MS2 run on TiSiC2 in P3m1, no. 156, ε_[11-20] = +1.5%, uniaxial (remark: doubtful: the k-points may have missed a band edge, or a crossing of bands) finished: hole mass (harmonic mean over directions) = 0.420 m_e
PET-OMat-S (machine-learned potential) run on In3BN4 in R-3m, no. 166 (remark: without LO-TO splitting) finished: highest zone-center phonon = 610 cm⁻¹
PET-OMAD-S (machine-learned potential) run on MoP (molybdenum monophosphide) in P-6m2, no. 187, pressure: 4 GPa (remark: without LO-TO splitting) finished: highest zone-center phonon = 411 cm⁻¹; vs experiment: MoP (P-6m2) at ambient pressure: highest zone-centre phonon = 409 cm⁻¹ (single crystal, Raman at room temperature)
MACE-MPA-0 (machine-learned potential) run on γ-titanium monoaluminide in P4/mmm, no. 123 finished: formation energy = -0.42 eV per atom; vs experiment: formation enthalpy = -72.7 kJ/mol